Task: estimate the DFT-PBEsol result for heazlewoodite (trinickel disulphide) (uniaxial ε_[11-20] = -2.4%, ε⊥ = 0).
Answer: density of states within about 0.2 eV of the Fermi level 0.374 states/eV per atom, energy relative to the unstrained cell 6.106 meV/atom and uniaxial stress, positive in tension -6.217 GPa

Task: estimate the PET-OMat-S (machine-learned potential) result for Cu2ZnSnS4 [Pmn21].
Answer: volume 20.3 Å³/atom
Experimentally, Cu2ZnSnS4 (I-4) has a volume of 20.02 Å³/atom (293 K, diffraction).

Task: estimate the Stillinger-Weber (force field) result for Zn2SSe [#156] (under uniaxial strain of -0.75% in the [11-20] direction) (remark: without LO-TO splitting).
Answer: highest zone-center phonon frequency 447 cm-1

Q: What does DFT-PBE give for YPbPS [#123] (under biaxial strain of -1.5% in the (001) plane)?
A: The energy relative to the unstrained cell is 7.090 meV/atom and the mean in-plane stress, positive in tension is -3.136 GPa.

Q: What does MACE-MPA-0 (machine-learned potential) give for Mo2TiNbN4 [#47]?
A: The lowest optical phonon at the zone centre (negative if imaginary) is -206.9 cm⁻¹.

Task: estimate the DFT-PBEsol result for NiCoAl [#216] (under biaxial strain of -2.25% in the (001) plane).
Answer: density of states within about 0.2 eV of the Fermi level 1.559 states/eV per atom, mean Fermi velocity 1.648 10⁵ m/s, spin polarisation near the Fermi level -65.68 % and largest spin moment on one atom 0.703 μB

Task: estimate the RPBE result for Sc3TiN4 [#221] (at the lattice parameters of YSc3N4).
Answer: net magnetic moment 0.00 μB/atom

Q: What does DFT-PBEsol give for Zr2Te3 [#148] (under uniaxial strain of +1% in the [0001] direction)?
A: The density of states within about 0.2 eV of the Fermi level is 0.474 states/eV per atom, the energy relative to the unstrained cell is 0.387 meV/atom and the uniaxial stress, positive in tension is 0.606 GPa.

Q: What does DFT-r2SCAN give for SbNbO4 [#2]?
A: The calculated smallest direct gap is 2.567 eV.
When SbNbO4 (Pna21) is measured, the band gap is 3.1 eV (powder).

Q: What does SevenNet-0 (machine-learned potential) give for Ba3TaZr2O9 [#123] (remark: without LO-TO splitting)?
A: The highest zone-center phonon frequency is 580 cm-1.

Task: estimate the DFT-r2SCAN result for a freestanding sheet of Sn3Se5Te.
Answer: calculated smallest direct gap 0.406 eV

Q: What does DFT-PBE give for InGa2Al3Sb6 [#157] (uniaxial ε_[0001] = -3.6%, ε⊥ = 0)?
A: The calculated smallest direct gap is 0.283 eV.